DFT results

When tetragonal La2PoTe (space group P4/mmm) is calculated with PET-MAD-S 1.6 (machine-learned potential), the volume is 34.7 Å³ per atom.
We ran r²SCAN on orthorhombic TiSi2C3 (space group Imm2) and found that its volume is 11.2 Å³ per atom.
When monoclinic PbBi2Te3Se (space group Pm) is calculated with r²SCAN+rVV10, the volume is 33.5 Å³ per atom.
When TaV5 (space group P2/m) is calculated with r²SCAN, the volume is 14.1 Å³ per atom.
When monoclinic Na2Pb2S3 (space group C2/m) is calculated with r²SCAN, the volume is 28.7 Å³ per atom.
When orthorhombic TiNb5Ni6 (space group Immm) is calculated with GGA-PBEsol, the volume is 13.8 Å³ per atom.
We ran Stillinger-Weber (force field) on Cd5HgS3Te3 (space group Cm) and found that its volume is 29.1 Å³ per atom.
We ran r²SCAN on Fe2Co2Ge (space group R-3m) and found that its volume is 11.6 Å³ per atom.
When CsKAg2F6 (space group I422) is calculated with DFT-LDA (remark: doubtful), the volume is 15.8 Å³ per atom.
We ran MACE-MPA-0 (machine-learned potential) on AlNbO4 (space group C2/c) and found that its volume is 9.9 Å³ per atom.
We ran PET-OMat-S (machine-learned potential) on Heusler UNi2Sn and found that its volume is 16.9 Å³ per atom. In the lab, it shows a volume of 17.05 Å³/atom (diffraction).
When orthorhombic SrAl2Ge2 (space group Fmmm) is calculated with r²SCAN (remark: doubtful: it relaxed to a cell whose proportions differ from the given one's by over 8%), the volume is 22.4 Å³ per atom.
We ran r²SCAN+D3(BJ) on In2TeSe (space group Cm) (remark: doubtful: it relaxed to a cell whose proportions differ from the given one's by over 8%) and found that its volume is 30.0 Å³ per atom.
When MoCo3Si5 (space group P3m1) is calculated with MACE-MPA-0 (machine-learned potential), the volume is 13.5 Å³ per atom.
When YBiMo2N6 (space group C2/c) is calculated with PET-MAD-S 1.6 (machine-learned potential), the volume is 15.5 Å³ per atom.
We ran PET-OMAD-S (machine-learned potential) on orthorhombic Zn3SSeTe (space group Imm2) and found that its volume is 23.0 Å³ per atom.
When orthorhombic Cs2Se3 (space group Cmc21) is calculated with r²SCAN, the volume is 39.1 Å³ per atom. Experiment gives it a volume of 37.86 Å³/atom (diffraction).
We ran r²SCAN+D3(BJ) on monoclinic Sn3S4Se2 (space group C2/m) and found that its volume is 24.1 Å³ per atom.
When monoclinic Zn3Hg2Se2Te3 (space group Cm) is calculated with r²SCAN, the volume is 28.8 Å³ per atom.
When monoclinic TaNbCSe2 (space group Cm) is calculated with r²SCAN+D3(BJ)-ATM, the volume is 17.5 Å³ per atom.
We ran r²SCAN+D3(BJ)-ATM on tetragonal SrCa2NSb (space group P4/mmm) and found that its volume is 24.2 Å³ per atom.
When cubic CrPd3 (space group Pm-3m) is calculated with GGA-PBEsol, the volume is 14.1 Å³ per atom.
When orthorhombic Cs2CuAgO2 (space group Fmmm) is calculated with r²SCAN, the volume is 25.8 Å³ per atom.
When tetragonal AgBiF4 (space group P4/mmm) is calculated with PET-MAD-S 1.6 (machine-learned potential), the volume is 15.2 Å³ per atom.
We ran MACE-MPA-0 (machine-learned potential) on Hf3TiRu2 (space group Amm2) and found that its volume is 17.8 Å³ per atom.
We ran PET-OMat-S (machine-learned potential) on cubic Cu5NiSe8 (space group F-43m) and found that its volume is 19.2 Å³ per atom.
We ran r²SCAN+rVV10 on TaO2 (space group P21/c) and found that its volume is 11.6 Å³ per atom. Measurements on TaO2 (I41/a) find a volume of 11.31 Å³/atom (diffraction).
When hexagonal Sc6PtSeS (space group P-6) is calculated with SevenNet-0 (machine-learned potential), the volume is 19.4 Å³ per atom.
When tetragonal AgZnCdAlS4 (space group I-4) is calculated with r²SCAN, the volume is 21.7 Å³ per atom.
When triclinic In3GaAl2N3AsP2 (space group P1) is calculated with PET-OMat-S (machine-learned potential), the volume is 18.3 Å³ per atom.
We ran GGA-PBEsol on Li2MgTiO4 (space group I-4m2) and found that its volume is 8.8 Å³ per atom.
We ran r²SCANh on triclinic BaSrAl4O8 (space group P1) and found that its volume is 14.3 Å³ per atom.